Zr2NiRuBi2 (space group I-42d)
functional: GW (G₀W₀@r2SCAN)
calculated smallest direct gap: 0.92 eV
calculated band gap with SOC: 0.66 eV
calculated min. direct gap (incl. SOC): 0.90 eV

chalcostibite copper antimony disulfide, at the r2SCAN+rVV10 geometry
functional: G₀W₀@PBE
calculated smallest direct gap: 1.61 eV
experiment: smallest direct gap = 1.45 eV (powder, diffuse reflectance)

Co3K6Cl14 (space group P1)
functional: DFT-HSE06
calculated smallest direct gap: 1.73 eV

silver ditungstate (space group P-1)
functional: GW (G₀W₀@r2SCAN)
calculated smallest direct gap: 3.29 eV
calculated band gap with SOC: 3.21 eV
calculated min. direct gap (incl. SOC): 3.26 eV

Cu2AgSbSe4 (space group I-42m)
functional: GW (G₀W₀@HSE06)
calculated smallest direct gap: 0.34 eV
quasi-particle pole strength at the valence band top: 0.69
Z factor at the conduction band edge: 0.73

LaCuOSe (space group P4/nmm), on the r2SCAN structure
functional: G₀W₀@HSE06
calculated smallest direct gap: 3.14 eV
experiment: band gap = 2.8 eV (ZrCuSiAs type)

PuZnCd2O6 (space group R3)
functional: DFT-HSE06
calculated smallest direct gap: 2.59 eV

silver tungstate (space group Pnn2), structure from r2SCAN relaxation
functional: G₀W₀@PBE
calculated smallest direct gap: 3.03 eV
experiment: optical gap = 3.22 eV (at an unstated temperature, on a commercial sample)

silver copper sulfide (space group Cmcm)
functional: GW (G₀W₀@r2SCAN)
calculated smallest direct gap: 0.90 eV
quasi-particle pole strength at the valence band top: 0.71
Z factor at the conduction band edge: 0.75
calculated band gap with SOC: 0.89 eV
calculated min. direct gap (incl. SOC): 0.91 eV
experiment: AgCuS (room-temperature orthorhombic (beta), Cmc21): band gap = 0.9 eV (optical diffuse reflectance), band gap = 1.25 eV (powder, 300 K, diffuse reflectance)

lanthanum oxytelluride (space group I4/mmm), structure from r2SCAN relaxation
functional: G₀W₀@PBE
calculated smallest direct gap: 3.35 eV

K3O (space group R-3)
functional: r2SCAN+rVV10
calculated smallest direct gap: 0.52 eV

wittichenite (Cu3BiS3), structure from r2SCAN relaxation
functional: G₀W₀@r2SCAN, plus r2SCAN's shift by spin-orbit coupling
calculated smallest direct gap: 1.32 eV
experiment: Cu3BiS3 (P212121): smallest direct gap = 1.18 eV (film, 80 K, optical absorption onset)